{"formula": "Y2SiMoO8", "sg": "I-4", "case": "-1.2% biaxial strain parallel to (001)", "xc": "r2SCAN+D3(BJ)-ATM", "volume [Å³/atom]": 11.4}
{"formula": "Ba6Se3TeS2", "sg": "C2/m", "xc": "GGA-PBEsol", "volume [Å³/atom]": 35.1}
{"formula": "AlIn2NAs2", "sg": "P3m1", "xc": "r2SCAN+SOC", "volume [Å³/atom]": 21.8}
{"formula": "GaAuLaMg", "sg": "F-43m", "xc": "GGA-PBEsol", "volume [Å³/atom]": 22.0}
{"formula": "SrZnOTe", "sg": "P63mc", "case": "+0.75% biaxial strain in the (10-10) plane", "xc": "r²SCAN", "volume [Å³/atom]": 23.7}
{"formula": "Li2HfI6", "sg": "P-31m", "xc": "LDA", "volume [Å³/atom]": 31.0}
{"formula": "InOF (indium oxide fluoride)", "sg": "P21/c", "experiment": "InOF (Fddd): volume 12.48 Å³/atom (diffraction)", "xc": "rev-vdW-DF2", "volume [Å³/atom]": 13.0}
{"formula": "Ti2FeIr2PtAl2", "sg": "P-4m2", "xc": "HSEsol", "volume [Å³/atom]": 13.6}
{"formula": "Au2RbK2CsP2", "sg": "Pm", "case": "-2% biaxial strain parallel to (001)", "xc": "PET-MAD-S 1.6 (machine-learned potential)", "volume [Å³/atom]": 30.3}
{"formula": "CdZn3Se2STe", "sg": "Cm", "xc": "PET-MAD-S 1.6 (machine-learned potential)", "volume [Å³/atom]": 24.7}
{"formula": "SnCdSiO5", "sg": "C2/c", "case": "P = 16 GPa", "xc": "r2SCAN+D3(BJ)-ATM", "volume [Å³/atom]": 10.9}
{"formula": "SbS2", "sg": "C2/m", "xc": "optB86b-vdW", "volume [Å³/atom]": 23.0}
{"formula": "CuGePAs", "sg": "R3m", "xc": "r2SCAN+SOC", "volume [Å³/atom]": 19.9}
{"formula": "pyrochlore-type scandium pyrosilicate", "experiment": "Sc2Si2O7 (C2/m): volume 11.47 Å³/atom (diffraction)", "xc": "MS0", "volume [Å³/atom]": 9.2}
{"formula": "Ta6O", "sg": "C2/m", "xc": "HSE12s+SOC", "volume [Å³/atom]": 16.2}
{"formula": "InAgCa2", "sg": "P4/mmm", "xc": "optB88-vdW", "volume [Å³/atom]": 26.8}